Simulation summary

Compound & Space group & Case & Functional & Volume per atom [A^3/atom] & experiment \\
\hline
tetragonal PdRhAl4 & P4/nmm & (2,2) superlattice & DFT-PBEsol & 16.8 & - \\
3R-AgGaO2 & - & - & r²SCAN+D3(BJ) & 11.8 & AgGaO2 (Pna21): volume 13.59 Å³/atom (293 K, diffraction) \\
hexagonal ZrPdGa & P63/mmc & - & vdW-DF-cx & 16.9 & - \\
tetragonal Ti2RhAu3 & P4mm & - & DFT-r2SCAN & 16.2 & - \\
orthorhombic Ba4Sr6PdPt & Pmmm & (1,1) superlattice & MACE-MPA-0 (machine-learned potential) & 49.9 & - \\
Si2Ge2N4SO & Cm & 2 + 2 superlattice & DFT-PBEsol & 13.4 & - \\
Cr4Ga & I4/m & - & DFT-PBEsol & 11.7 & - \\
orthorhombic NbVC2 & Pmmm & (3,3) superlattice & DFT-r2SCAN & 10.2 & - \\